When Ge2SbAuTe5 [P3m1, no. 156] (-2% biaxial strain in the (0001) plane) is calculated with PBEsol, the density of states within about 0.2 eV of the Fermi level is 0.614 states/eV per atom.
We ran vdW-DF2 on SnPbAu4P4 [Amm2, no. 38] and found that its formation energy is 0.0 eV/atom.
When Pt3Al7 [Im-3m] (on the lattice of Pt3Ga7) is calculated with LDA (remark: doubtful), the density of states within about 0.4 eV of the Fermi level is 0.259 states/eV per atom.
In the lab, CdYCsSe3 (Cmcm) shows an optical gap of 2.54 eV (for light along the 11.1 Å axis, at an unstated temperature, by optical absorption, on a single crystal). We ran HSE06@PBE on CdYCsSe3 [Cmcm, no. 63] (+1% biaxial strain in the (010) plane) and found that its calculated smallest direct gap is 2.950 eV.
We ran rev-vdW-DF2 on Pt4TiTe6Se4 [P3m1, no. 156] (+2.4% biaxial strain in the (0001) plane, other dimensions held) (remark: doubtful) and found that its density of states within about 0.4 eV of the Fermi level is 0.399 states/eV per atom.
When AlZrHfN3 [P3m1, no. 156] is calculated with r²SCAN, the volume is 11 Å³/atom.
We ran PBE+D3(BJ) on ZrPt3Se8 [P2/m] (at 6 GPa) and found that its calculated band gap is 0.0 eV.
When wurtzite SiGe [P63mc] is calculated with WC, the volume is 21 Å³/atom.
We ran r²SCAN+rVV10 on Cd4Sn2SiGeO12 [R-3] and found that its hole mass (harmonic mean over directions) is 2.054 m_e.
We ran LDA on Pd2NCl [P-4m2, no. 115] and found that its shear modulus (Hill average) is 18.64 GPa, its Young's modulus (Hill average) is 53.48 GPa, its elastic constant C11 is 201.4 GPa, its elastic constant C12 is 62.12 GPa, its elastic constant C13 is 114.9 GPa and its elastic constant C33 is 282.0 GPa.
When Sn2Ag5Zr [Pmm2, no. 25] (+2% biaxial strain in the (100) plane, other dimensions held) is calculated with LDA, the density of states within about 0.2 eV of the Fermi level is 0.441 states/eV per atom, the energy relative to the unstrained cell is 11.38 meV/atom and the mean in-plane stress, positive in tension is 4.616 GPa.
We ran LDA on GaYO3 [C2/m, no. 12] (remark: doubtful: it includes the strain energy of another functional's geometry) and found that its formation energy is -2.9 eV/atom.
We ran r²SCAN on PtRu [P-6m2, no. 187] (-1.5% biaxial strain in the (11-20) plane) and found that its density of states within about 0.2 eV of the Fermi level is 1.272 states/eV per atom, its mean Fermi velocity is 3.761 10⁵ m/s, its energy relative to the unstrained cell is 9.018 meV/atom and its mean in-plane stress, positive in tension is -6.396 GPa.
We ran r²SCAN+rVV10 on Pb2ScKO6 [Amm2, no. 38] (remark: doubtful: it includes the strain energy of another functional's geometry) and found that its formation energy is -1.7 eV/atom.
We ran PBEsol on Na2CdSnTe4 [I-42m] (remark: doubtful: the gap is so narrow that the bands may be inverted) and found that its hole mass (harmonic mean over directions) is 0.472 m_e.
When ordered InP0.5As0.5 [P-4m2, no. 115] is calculated with HSE06, the calculated smallest direct gap is 0.693 eV.
When a 2D sheet of NbSe2 (niobium(IV) selenide) (+0.5% uniaxial strain in its plane, at right angles to a shortest lattice vector) is calculated with MACE-MPA-0 (machine-learned potential) (remark: without LO-TO splitting), the highest zone-center phonon frequency is 288 cm-1.
We ran PBEsol on PtK2C2 [P-3m1, no. 164] (remark: doubtful) and found that its hole mass (harmonic mean over directions) is 0.490 m_e.
When Ti2GdNaO6 [I-42m, no. 121] is calculated with HSE06, the largest spin moment on one atom is 6.847 μB.
We ran PBEsol on AlGaO3 [Cm, no. 8] (-1% biaxial strain in the (001) plane) and found that its lattice constant a is 11.92 Å, its lattice constant b is 2.954 Å, its lattice constant c is 5.772 Å, its density is 4.872 g/cm³, its mean distance to the nearest neighbour is 1.823 Å and its shortest distance from Ga to its first shell of neighbours is 1.818 Å.
In experiments on unstrained CdTe (F-43m), the volume is 34.01 Å³/atom (diffraction). We ran PBEsol on wurtzite cadmium(II) telluride (+2% biaxial strain in the (11-20) plane) and found that its volume is 35 Å³/atom.
When ordered KTa0.5Nb0.5O3 [P4/mmm, no. 123] is calculated with PBEsol, the formation energy is -2.7 eV/atom.
We ran vdW-DF2 on Ni4Ag5Sn3 [P3m1] (on the lattice of Ni4Cu5Sn3) and found that its density of states within about 0.4 eV of the Fermi level is 0.508 states/eV per atom.
We ran PBEsol on Nb2CoAlS2 [Pm] and found that its calculated band gap is 0.0 eV.